DFT results

RhFe4Cr in F-43m / SevenNet-0 (machine-learned potential) / volume 11.4 Å³/atom
AlAgPtSc in F-43m / r²SCAN+D3(BJ)-ATM / mean density of states in a window of roughly ±0.2 eV centred on EF 0.436 states/eV per atom / average vF 6.065 10⁵ m/s
δ-VPO5, uniaxial strain ε = -1% along [001] / PET-MAD-S 1.6 (machine-learned potential) / E_strained − E_unstrained 0.641 meV per atom / longitudinal stress in uniaxial tension (+) or compression (−) -1.580 GPa
C7H5N3S6 in P-1 / HSE06+D3 / volume 14.2 Å³/atom
Ga3NbTi4 in I4/mmm / PBEsol+DMFT / calculated band gap 0.00 eV
Ti6FeGa2 in P-62m / r2SCAN / mean density of states in a window of roughly ±0.2 eV centred on EF 1.143 states/eV per atom
AgSbSe in Pnma / PBEsol (remark: without LO-TO splitting) / highest phonon wavenumber at q = 0 (without LO–TO splitting) 223 cm⁻¹
Bi4ScSe7 in P-3m1 / r²SCAN+rVV10 / volume 28.0 Å³/atom
MnNiCa3O6 in R-3c / PBEsol (remark: not the ground state; doubtful: two programs disagree under PBEsol) / optical absorption threshold at 10 per micron 2.814 eV / R(589 nm) 19.19 % / n at 589 nm 2.552
SnRhHf in Pnma / PBEsol / Debye temperature from elastic constants 260.9 K
1T-NbSe2 in P-3m1, -2.4% uniaxial strain along [1-100] / rVV10 / mean density of states in a window of roughly ±0.2 eV centred on EF 0.606 states/eV per atom / average vF 4.533 10⁵ m/s / E_strained − E_unstrained 4.533 meV per atom / longitudinal stress in uniaxial tension (+) or compression (−) -2.817 GPa
Ni3Ru2CoSi6 in P4mm / MACE-MPA-0 (machine-learned potential) / lowest zone-center optical phonon frequency (negative if imaginary) 76.42 cm⁻¹
alpha-CF4, at 1 gigapascals / PBEsol+D3(BJ) (remark: doubtful) / mh* (harmonic average over directions) 7.569 mₑ
AgAu3Ge in C2/c, on the lattice of AgAu3Sn / HSE06 / calculated band gap 0.00 eV
SnO in Pmn21, +6.75% shear strain between [100] and [001] / HSE06+D3(BJ) / calculated band gap 2.07 eV [measured: unstrained SnO (P4/nmm): band gap 0.7 eV]
Zn2In2Pb3P4 in P-3m1 / PET-OMat-S (machine-learned potential) / shear modulus (VRH average) 21.23 GPa / Hill-averaged Young's modulus 55.69 GPa / C11 88.22 GPa / C12 30.41 GPa / C13 33.47 GPa / C33 73.19 GPa
TaPd12 in Im-3 / PBEsol / volume 15.3 Å³/atom
GaLa in Pm-3m / r2SCAN / heat of formation -0.63 eV per atom
HfTiAg10 in I4/mmm, +1% uniaxial strain along [001] / AM05 / mean density of states in a window of roughly ±0.4 eV centred on EF 0.574 states/eV per atom
S in Pnnm, biaxially strained by -3% in the (001) plane / HSE06+D3(BJ) / calculated smallest valence-to-conduction band gap at the same k-point 3.236 eV
Cd2CaSSe2 in Imm2 / HSE06 / heat of formation -1.16 eV per atom
CrNb3 in Immm / optB88-vdW / calculated band gap 0.00 eV
HgPbZn8Se6Te4 in C2 / r2SCAN / volume 27.1 Å³/atom
HfSi6C7 in Imm2 / HSE06 / crystallographic density Dx 4.664 g/cm³ / average nearest-neighbour interatomic distance 1.895 Å / a-axis lattice constant 3.127 Å / lattice parameter b 22.34 Å / unit cell dimension c 4.394 Å / avg. NN distance at the Hf site (4 neighbors) 2.127 Å
Sn6SiGe3 in Imm2, at 0.5 gigapascals / r2SCAN / a-axis lattice constant 4.342 Å / lattice parameter b 4.369 Å / unit cell dimension c 31.05 Å / crystallographic density Dx 5.403 g/cm³ / average nearest-neighbour interatomic distance 2.627 Å / minimum first-shell distance around Si 2.516 Å
Co3NbSi2 in P4/mmm, keeping the NbCo3Al2 lattice / PBEsol / net magnetic moment μ 0.16 μB per atom
TaB in Cmcm, +0.5% biaxial strain in the (001) plane / r2SCAN / mean density of states in a window of roughly ±0.2 eV centred on EF 0.201 states/eV per atom / average vF 6.883 10⁵ m/s / E_strained − E_unstrained 1.043 meV per atom / average in-plane stress (tensile positive) 3.087 GPa
SrNa2Se2 in P-3m1, biaxially strained by -1% in the (11-20) plane / HSE06 (remark: doubtful: two programs disagree under PBEsol) / mh* (harmonic average over directions) 0.698 mₑ
SnGeSi8 in Imm2, uniaxial strain ε = +1% along [001] / GFN1-xTB (tight binding) / E_strained − E_unstrained 0.547 meV per atom / longitudinal stress in uniaxial tension (+) or compression (−) 0.766 GPa
Tl2Mn3Se4 in Fmmm / PBEsol+SOC (remark: not the ground state) / net magnetic moment μ 1.02 μB per atom
PtGe in P63/mmc / PBEsol / C13 117.1 GPa / C33 363.9 GPa / C44 59.08 GPa / Poisson's ratio from the Hill-averaged bulk and shear moduli 0.371 / aggregate compressional wave velocity VP 4.223 km/s / shear sound speed (polycrystalline) 1.913 km/s
SnNiCa in P4/nmm, under uniaxial strain of +2% in the [001] direction, other dimensions fixed / r2SCAN / mean density of states in a window of roughly ±0.2 eV centred on EF 0.707 states/eV per atom / E_strained − E_unstrained 2.199 meV per atom / longitudinal stress in uniaxial tension (+) or compression (−) 1.705 GPa